DFT results

1. moncheite (platinum ditelluride), (0001) plane strained biaxially by -0.8%: DFT-r2SCAN cell volume per atom 26.1 Å³ per atom; vs experiment: unstrained PtTe2 (P-3m1): volume 24.43 Å³/atom (diffraction)
2. Ga$_{2}$AlNAs$_{2}$ [Cm]: PET-OMat-S (machine-learned potential) Voigt–Reuss–Hill shear modulus 50.11 GPa, polycrystalline Young's modulus (Hill) 124.5 GPa, Voigt-Reuss-Hill Poisson ratio ν$_{VRH}$ 0.243, longitudinal sound velocity v$_{l}$ (polycrystalline) 5.514 km/s, S-wave velocity of the polycrystalline material 3.214 km/s, Debye temperature Θ$_{D}$ from the average sound velocity 398.9 K
3. TiW$_{2}$TaSi$_{4}$ [Pmm2]: PET-OMat-S (machine-learned potential) bulk modulus B$_{0}$ 179 GPa
4. PtPdAgIn [Pmmm]: DFT-HSE06 (remark: without LO-TO splitting) top zone-centre optical mode 187 1/cm